Simulation summary

Compound & Symmetry & Case & Functional & Remark & Result & lab value \\
\hline
GeO2 & C2221 & - & PBE+D3(BJ) & - & volume per atom 15.8 A^3/atom & GeO2 (P42/mnm): volume = 9.26 Å³/atom (diffraction) \\
cubic silver tantalate & Pm-3m & -3% (001) biaxial strain & DFT-LDA & without LO-TO splitting & highest phonon wavenumber at q = 0 (without LO–TO splitting) 739 cm⁻¹ & - \\
AgCu2Sn & Pmm2 & - & PET-OMat-S (machine-learned potential) & - & lowest Γ-point phonon frequency excluding acoustic modes (imaginary reported as negative) 44.03 cm⁻¹ & - \\
PtSSe & - & ultrathin sheet, in-plane strain: +3%, biaxial & DFT-LDA & - & EA 4.79 eV & - \\
L12 Ag3Mg & - & +1.5% (001) biaxial strain & TPSS & - & density of states N(E) averaged over approximately EF ± 0.2 eV 0.291 states/eV per atom; average electron speed at the Fermi level 12.24 10⁵ m/s; direction-averaged in-plane stress σip (positive for tension) 1.318 GPa & - \\
orthorhombic Ti2Ag2Rb2PN3 & Fmm2 & - & DFT (PBEsol) & - & volume per atom 20.4 A^3/atom & - \\
orthorhombic Ni3LaBa2O7 & Pmmm & - & PET-OMat-S (machine-learned potential) & - & GH 54.42 GPa; aggregate Young's modulus Y (VRH) 140.1 GPa & - \\
orthorhombic GaInPAs & I212121 & -1.5% axial strain in the [010] direction & DFT-LDA & doubtful: the gap is so narrow that the bands may be inverted & directional harmonic mean hole mass ⟨1/mh*⟩⁻¹ 0.052 m_0 & - \\
CrAsS4 & - & ultrathin sheet, in-plane strain: +2.25%, biaxial & DFT (PBEsol) & not the ground state & maximum spin magnetic moment on a single atom 2.495 μ_B; strain energy Es 6.968 meV atom⁻¹; mean normal membrane stress (tension positive) 1.567 N/m & - \\
monoclinic Zn3CaO4 & C2/m & - & SevenNet-l3i5 (machine-learned potential) & - & compression modulus 89 GPa & - \\
Cs2TiWCl6 & P-3m1 & - & DFT (PBE) & - & volume per atom 28.3 A^3/atom & - \\
trigonal Sn2VSe6 & P-3m1 & +3.38% [1-100]/[0001] shear strain & PBE+D3(BJ) & - & average distance from each atom to its closest neighbor 2.650 Å; distance from selenium to the closest atom in its first coordination shell 2.555 Å; longest Se bond length in the first coordination shell 2.715 Å & - \\
rhombohedral Co3RuSi8 & R-3m & -1.2% axial strain in the [1-100] direction & DFT (PBE) & - & volume per atom 13.3 A^3/atom & - \\
trigonal Al3P2As & P3m1 & - & MACE-MPA-0 (machine-learned potential) & without LO-TO splitting & highest phonon wavenumber at q = 0 (without LO–TO splitting) 430 cm⁻¹ & - \\
monoclinic Al3InP2As2 & Pm & - & SevenNet-0 (machine-learned potential) & - & volume per atom 23.3 A^3/atom & - \\
monoclinic ZnMg5O6 & P2/m & +1.5% [001]/[100] shear strain & DFT (PBE) & - & strain energy Es 0.641 meV atom⁻¹; shearing stress 1.403 GPa & - \\
trigonal Mo2SSe3 & P3m1 & +1.5% (0001) biaxial strain & GW (G0W0 from PBE) & - & computed bandgap 0.94 eV & - \\
hexagonal TiBeN2 & P-6m2 & - & PBE+D3(BJ) & - & volume per atom 11.0 A^3/atom & - \\
monoclinic Pd2Pt2GeSi3 & Pm & -3% (001) biaxial strain & PET-OMAD-S (machine-learned potential) & - & volume per atom 14.6 A^3/atom & - \\
LiIrGa2 & Fm-3m & - & DFT (PBEsol) & - & lattice parameter along the a axis 6.034 Å; density 10.24 g/cm^3; average distance from each atom to its closest neighbor 2.613 Å & a = 6.004 Å (diffraction) \\
monoclinic Nb2ZrHfO8 & P2/m & - & MACE-MPA-0 (machine-learned potential) & without LO-TO splitting & highest phonon wavenumber at q = 0 (without LO–TO splitting) 621 cm⁻¹ & - \\
bcc indium & - & - & r2SCAN meta-GGA & - & volume per atom 26.8 A^3/atom & In (I4/mmm): volume = 26.02 Å³/atom (diffraction) \\
hexagonal NbTaN2 & P-6m2 & - & DFT (PBEsol) & - & Debye temperature from elastic constants 642.8 K & - \\
rhombohedral NiMo6S8 & R-3 & - & SevenNet-l3i5 (machine-learned potential) & - & elastic modulus C11 81.60 GPa; elastic modulus C12 47.92 GPa; elastic modulus C13 44.02 GPa; elastic modulus C33 216.8 GPa; elastic modulus C44 17.34 GPa & - \\